Computed values

formula, symmetry, case, functional, remark, result, expt.
Au4V, "I4/m, tetragonal", -, DFT-PBEsol, not the ground state, DOS within ~0.2 eV of E_F 1.005 states/eV per atom; spin polarization ratio near the Fermi energy 69.53 %; largest local spin magnetic moment μ_spin 1.882 μB, "ordered moment 1 μB (for V, pulsed-field magnetization)"
51R-silicon carbide, -, +4.5% biaxial strain in the (0001) plane, PET-OMat-S (machine-learned potential), -, volume 11 Å3/atom, "unstrained SiC (51-layer polytype, R3m): volume 10.34 Å³/atom (diffraction)"
Al4S2SeTe, "P3m1, trigonal", -, SevenNet-l3i5+D3(BJ) (machine-learned potential), without LO-TO splitting, ω_max(Γ) 521 cm-1, -
4H-zinc sulfide, -, -0.75% biaxial strain in the (0001) plane, DFT-PBE, -, ΔE vs. the undeformed cell 1.322 meV atom⁻¹; avg. in-plane stress (+ = tension) -1.129 GPa, -
wurtzite magnesium telluride, -, -1.2% biaxial strain in the (0001) plane, PET-MAD-S 1.6 (machine-learned potential), -, volume 33 Å3/atom, unstrained MgTe (P63mc): volume 33.00 Å³/atom (diffraction)
FeO6Pb2Ta, "Fm-3m, cubic", on the lattice of ScPb2TaO6, DFT-PBE, -, largest local spin magnetic moment μ_spin 3.995 μB, "unstrained FeO6Pb2Ta (alloy, R3m): ordered moment 3.08 μB (for Fe, 10 K, neutron powder diffraction)"
ordered In0.5Ga1.5O3, "Cm, monoclinic", -, DFT-PBEsol, -, formation energy -1.9 eV per atom, -
RuRhCo2, P2/m, -, DFT-PBEsol, -, net spin moment 1.1 μB per atom, -
WAl, P4/mmm, -, DFT-PBE, -, DOS within ~0.2 eV of E_F 0.569 states/eV per atom; average band velocity magnitude at E_F 7.409 10⁵ m/s, -
Zr5CuSn3, P63/mcm, -2% uniaxial strain along [11-20], DFT-PBEsol, -, lattice constant c 5.827 angstrom; crystal density 7.981 g/cm^3; average distance from each atom to its closest neighbor 2.792 angstrom; shortest Sn–neighbor distance in the first coordination shell 2.874 angstrom; largest Sn–ligand distance in the first coordination shell 3.094 angstrom; average strain perpendicular to the loading direction 0.521 %, "unstrained Zr5CuSn3 (P63/mcm): a = 8.6, c = 5.868 Å (X-ray diffraction)"
GePb2C2Sn, P3m1, -, rSCAN, -, DOS within ~0.2 eV of E_F 0.195 states/eV per atom, -
AsCu2GeP, "P4mm, tetragonal", -, PET-OMat-S (machine-learned potential), -, C11 83.71 GPa; C12 46.66 GPa; C13 48.61 GPa; C33 73.89 GPa; C44 -6.89 GPa, -
GePb4SeTe4, "R3m, rhombohedral", +1.6% biaxial strain in the (0001) plane, GFN1-xTB (tight binding), -, volume 29 Å3/atom, -
tin nitride (Sn3N4), "I-43d, cubic", -, PBE+rVV10L, -, volume 15 Å3/atom, -
Pb2S3SeZn2, "P3m1, trigonal", -, GLLB-SC, -, harmonic mean of the directional hole effective masses 0.750 mₑ, -
Cs2O, R-3m, +4.5% shear strain between [0001] and [1-100], DFT-PBE, -, average electron effective mass 0.39 mₑ, -